DFT results

| compound | symmetry | case | method | result | experiment |
|---|---|---|---|---|---|
| trigonal HgZnSe$_{2}$ | P3m1 | on the lattice of HgZnS2 | LDA | wavenumber of the lowest-lying optical phonon at the Brillouin zone centre (negative if imaginary) -26.88 cm^-1 | - |
| orthorhombic VW$_{2}$NbS$_{8}$ | Pmm2 | +0.75% biaxial strain in the (010) plane | PBE+D3(BJ) | E$_{strained}$ − E$_{unstrained}$ 1.465 meV atom⁻¹; average of the two in-plane principal stresses (tension taken as positive) 1.882 GPa | - |
| monoclinic In$_{2}$GeSiO$_{7}$ | Cm | +3.6% biaxial strain in the (001) plane | r2SCAN | electron effective mass m* 0.31 m_0 | - |
| cubic Ba$_{2}$ZrSnO$_{6}$ | Fm$\bar{3}$m | on the lattice of Ba2TiSnO6 | r²SCAN0 | calculated band gap 7.66 eV | unstrained BaZr0.5Sn0.5O3 (alloy, Pm-3m): band gap 4.2 eV (UV-vis diffuse reflectance at room temperature) |